Computed values

Compound, Space group, System, Functional, Remark, Result, expt.
FeCuF₅, "P2/m, #10", -, DFT (PBE), -, E_form -1.87 eV per atom, -
PdCoLiF₆, "R3, #146", -, r²SCAN+U, -, largest atomic magnetic moment 3.06 μ_B; spontaneous magnetization 0.21 T, -
Au₄La₃Ge₄, "Immm, #71", -, r2SCAN meta-GGA, -, E_form -0.83 eV per atom, -
Tl₄GeTe₃, "I4/mcm, #140", -, r²SCAN+rVV10, -, E_form -0.22 eV per atom, -
Rb2MnS2, P42/mcm, -, r2SCAN meta-GGA, -, total magnetic moment per atom 0.00 μB per atom, -
MgMn2Ni3Sb3, Imm2, -, r2SCAN meta-GGA, -, frozen-geometry energy gain of ferromagnetic over antiparallel order 37.0 meV per magnetic atom; change in ferromagnetic stabilization energy per 1% increase in volume -0.31 meV per magnetic atom; relative volume excess of the ferromagnetic state over the antiparallel spin state -0.06 %; FM/AFM ratio of local magnetic moment magnitudes 0.98, -
Pt₃FeLiO₈, "R3̄m, #166", -, r2SCAN meta-GGA, -, E_form -0.97 eV per atom, -
Ga₃Ti₂, "P4/m, #83", -, DFT (PBE), -, density 6.39 g cm⁻³; energy relative to the most stable decomposition products -6 meV atom⁻¹; cohesive energy per atom 4.14 eV per atom; electronic density of states at the Fermi level N(E_F) 0.59 per eV per atom, -
Ta₂CaO₅Cl₂, "I4/mmm, #139", -, HSE06 hybrid DFT, -, calculated minimum vertical gap between the valence and conduction bands 3.81 eV, -
Pb₄GaCs₃, "Cmc2₁, #36", -, r2SCAN meta-GGA, -, density 5.54 g cm⁻³; energy relative to the most stable decomposition products 28 meV atom⁻¹; cohesive energy per atom 2.34 eV per atom, -
Fe₂KF₆, "Cmmm, #65", -, r2SCAN meta-GGA, -, E_form -2.70 eV per atom, -
Ga₂B₃P₅O₂₀, "P1, #1", -, "G₀W₀@r²SCAN, before the exciton", -, "calculated QP gap E_g (G₀W₀, no e–h interaction) 9.49 eV", -
RbLa2AsS2, P-3m1, -, r²SCAN+rVV10, -, first-step mass loss due to S release 1.9 %, -
AuHg₂AgO₄, "P1̄, #2", -, HSE06 hybrid DFT, -, calculated band gap E_g 1.87 eV, -
AgYTl₄Te₄, "P2₁/m, #11", -, r²SCAN+rVV10, -, B_0 27 GPa, -
E-phase NiTiSi, -, -, DFT (PBEsol), -, density 5.83 g cm⁻³; electronic density of states at the Fermi level N(E_F) 0.14 per eV per atom, -
InPtLuLi, "F4̄3m, #216", -, r2SCAN meta-GGA, -, E_form -0.86 eV per atom, -
ZnCs₃Br₅, "I4/mcm, #140", -, HSE06 hybrid DFT, -, calculated minimum vertical gap between the valence and conduction bands 5.08 eV, -
Cr5O12, Pbcn, -, r²SCAN+U, -, largest atomic magnetic moment 2.27 μ_B; spontaneous magnetization 0.00 T; energy of the lowest non-ferromagnetic order relative to the ferromagnetic state -20 meV per magnetic atom, -
α-gallium germanium telluride, -, -, r²SCAN+rVV10, -, ΔE_rxn for Te(s) release 0.78 eV per Te atom; first-step mass loss due to Te release 23.6 %, -
La4Pb2Br, I-42d, -, DFT (PBE), -, total magnetic moment per atom 0.00 μB per atom, -
Zr5RuSn2, I4/mcm, -, r2SCAN meta-GGA, the magnetic order is undecided, largest atomic magnetic moment 0.11 μ_B; spontaneous magnetization 0.06 T; modulus of the electron spin polarization P(E_F) 9 %; energy of the lowest non-ferromagnetic order relative to the ferromagnetic state 2 meV per magnetic atom, -
Ru2O5, C2/c, -, r²SCAN+rVV10, -, density 6.41 g cm⁻³; energy relative to the most stable decomposition products -7 meV atom⁻¹; cohesive energy per atom 5.02 eV per atom; electronic density of states at the Fermi level N(E_F) 0.06 per eV per atom, -
LaB₂O₄Cl, "C2, #5", "gap: HSE06, wavelength: 589, thickness: 500", "an independent-particle absorption spectrum (r²SCAN, shifted to HSE06's gap)", -, calculated optical absorption edge minus bandgap 0.06 eV; polarization-dependent absorption edge shift 0.05 eV; absorption coefficient at 589 nm 0.00 per μm; photovoltaic efficiency limit for an absorber thickness of 500 nm 0.0 %; real refractive index (589 nm) 1.77; birefringence value (Δn) at λ = 589 nm 0.043, -
MnCu₃Ba₄O₁₂, "Im3̄m, #229", -, r2SCAN meta-GGA, -, mean atomic volume 12.3 Å3/atom, -
nickel(IV) oxide, "Pnma, #62", -, r2SCAN meta-GGA, -, E_form -0.85 eV per atom, -
InCa₂RbI₆, "Pmn2₁, #31", -, r²SCAN+rVV10, -, density 4.26 g cm⁻³; energy relative to the most stable decomposition products 25 meV atom⁻¹; cohesive energy per atom 3.21 eV per atom, -
β-thulium pyrosilicate, -, -, DFT (PBE), -, mean atomic volume 12.9 Å3/atom, "volume 12.69 Å³/atom (293 K, diffraction)"
Al₄Zn₂Cu₂Te₉, "C2, #5", -, r²SCAN+rVV10, -, density 5.17 g cm⁻³; energy relative to the most stable decomposition products 8 meV atom⁻¹, -
Mn2TlAsTe, Cmcm, -, HSE06 hybrid DFT, -, calculated minimum vertical gap between the valence and conduction bands 1.41 eV, -
trilithium tantalate, "Pmn2₁, #31", -, an optimally tuned hybrid (PBE-based), -, tuned short-range Fock exchange fraction α 29.6 %; spread of the Wannier function used for tuning 1.00 Å², -
FeCaOS, "P6₃mc, #186", -, DFT (PBE), -, largest atomic magnetic moment 2.67 μ_B; spontaneous magnetization 0.00 T; modulus of the electron spin polarization P(E_F) 0.0 %; energy of the lowest non-ferromagnetic order relative to the ferromagnetic state -114 meV per magnetic atom, -